At the HSE06+D3 level, C6H4N2O [No. 14] (at 0.5 GPa) shows a mean atomic volume of 10.1 Å3/atom. When C6H4N2O (P21/c) at ambient pressure is measured, the volume is 10.66 Å³/atom (295 K, diffraction).
At the hybrid DFT (HSE06) level, Ba2AgSbO6 [No. 87] (-1.2% uniaxial strain along [001]) shows a mean atomic volume of 14.4 Å3/atom.
At the DFT (r2SCAN) level, HfIr [No. 123] shows a mean atomic volume of 17.2 Å3/atom.
At the HSE06+D3 level, C24H16S2 [P21/c] (at 0.5 GPa) shows a mean atomic volume of 9.5 Å3/atom. Experimentally, C24H16S2 (P21/c) at ambient pressure has a volume of 10.14 Å³/atom (293 K, diffraction).
According to DFT-PBEsol, Zn2SeTe [R3m] (R3m order with 25% unlike pairs) has a mean atomic volume of 25.1 Å3/atom.
At the BEEF-vdW level, GaAlSe3 [No. 36] (+2% uniaxial strain along [001]) (remark: doubtful: it relaxed to a cell whose proportions differ from the given one's by over 8%) shows a mean atomic volume of 26.9 Å3/atom.
According to DFT-PBEsol, ZnCoO2 [No. 47] has a mean atomic volume of 9.4 Å3/atom.
At the PET-MAD-S 1.6 (machine-learned potential) level, InGa3Al2As2Sb4 [No. 1] (P1 order with 43% unlike pairs) shows a mean atomic volume of 27.8 Å3/atom.